According to DFT (PBE), ordered Sc0.5Al0.5N (space group R-3m) has a calculated smallest direct gap of 1.546 eV. According to DFT (PBE), Al4CoRhCu2 (space group P4/mmm) has a density of 6.374 g/cm³, a mean distance to the nearest neighbour of 2.537 Å, a lattice constant a of 5.905 Å, a lattice constant c of 2.965 Å and a mean distance from the Cu site to its 8 nearest neighbours of 2.561 Å. At the DFT (PBE) level, Ca2Hg2CTe (space group P-6) shows a lattice constant a of 7.759 Å, a lattice constant c of 8.485 Å, a density of 6.993 g/cm³ and a mean distance to the nearest neighbour of 2.822 Å. At the r2SCAN meta-GGA level, a nanosheet of PtTiSe2Te2 (uniaxial strain of +1% parallel to the shortest primitive vector) shows a density of states within about 0.2 eV of the Fermi level of 0.200 states/eV per atom, an energy relative to the unstrained cell of 0.554 meV/atom and a uniaxial stress, positive in tension of 0.597 N/m. According to r2SCAN meta-GGA, Fe3Y (space group R-3m) has a net magnetic moment of 1.63 μB per atom. In the lab, Fe3Y (R-3m) shows a saturation moment per atom of 1.31 μB. According to PBE+D3(BJ), CdCl2 (space group R-3m) (+2% equibiaxial strain in (0001), other strain components zero) (remark: without LO-TO splitting) has a highest zone-center phonon frequency of 215 cm⁻¹. At the DFT (PBE) level, Sn2Au2V4Si5 (space group C2/m) shows a net magnetic moment of 0.01 μB per atom. According to DFT-LDA, rock-salt NbC (space group Fm-3m) has a density of states within about 0.2 eV of the Fermi level of 0.372 states/eV per atom. According to DFT (PBEsol), NaSi (space group C2/c) has a shortest distance from Na to another atom of 2.848 Å. At the HSE06 hybrid DFT level, Ni3SO6 (space group R3) (-0.75% biaxial strain parallel to (0001)) (remark: not the ground state) shows a net magnetic moment of 0.60 μB per atom. According to SevenNet-0 (machine-learned potential), IrSi (space group Pm-3m) has a volume of 13.4 Å³ per atom. In experiments on IrSi (Pnma), the volume is 13.99 Å³/atom (diffraction). At the PW91 level, Mg2LiGe (space group Fm-3m) (using the LiAg2Ge cell parameters) shows a density of states within about 0.2 eV of the Fermi level of 0.443 states/eV per atom and a mean Fermi velocity of 8.016 10⁵ m/s. At the DFT (PBE) level, ordered Al0.75In0.25As (space group P-43m) (uniaxial [110] strain of +1%, laterally clamped) (remark: without LO-TO splitting) shows a highest zone-center phonon frequency of 349 cm⁻¹. According to r2SCAN+D3(BJ), TiBr4 (space group C2/c) (-2.4% biaxial strain parallel to (001)) has a hole mass (harmonic mean over directions) of 0.906 m_e, an energy relative to the unstrained cell of 3.569 meV/atom and a mean in-plane stress, positive in tension of -0.754 GPa. According to DFT (PBEsol), MnAl2Te4 (space group Fmm2) (-2.4% biaxial strain in the (001) plane) has a largest spin moment on one atom of 3.967 μB. According to DFT-LDA, SnPbSTe (space group R3m) has a volume of 35.6 Å³ per atom. According to DFT (PBEsol), VTa3O10 (space group Pm) has a calculated band gap of 1.50 eV. According to DFT (PBEsol), Tl2RbCsBrCl5 (space group Imm2) has a volume of 34.7 Å³ per atom. At the EAM (force field) level, Fe3PdNi2 (space group C2/m) (-1% biaxial strain in the (001) plane) shows a volume of 11.9 Å³ per atom. According to DFT (PBE), KAs4O6I (space group P6/mmm) has a density of 3.894 g/cm³, a mean distance to the nearest neighbour of 2.114 Å, a lattice constant a of 5.370 Å, a lattice constant c of 9.592 Å and a mean distance from the I site to its 24 nearest neighbours of 3.887 Å. In the lab, it shows a = 5.27, c = 9.157 Å (diffraction). At the GFN1-xTB (tight binding) level, 3R-MoSe2 (space group R3m) (+1.5% biaxial strain parallel to (0001)) (remark: doubtful: it relaxed to a cell whose proportions differ from the given one's by over 8%; without LO-TO splitting) shows a highest zone-center phonon frequency of 285 cm⁻¹. When MoSe2 (2H, P63/mmc) is measured, the highest zone-centre phonon is 353 cm⁻¹ (few layers, film, 2 layers, 300 K, confocal Raman). At the DFT (PBE) level, Sn2Cu2AuPd (space group Cmcm) shows a formation energy of -0.18 eV per atom. At the DFT (PBEsol) level, a nanosheet of InTe shows a lowest optical phonon at the zone centre (negative if imaginary) of 31.05 cm⁻¹. According to PBE+D3(BJ), Ga4Te2SeS (space group P3m1) (-2.4% axial strain in the [11-20] direction) has a mean transverse strain of 0.587 %.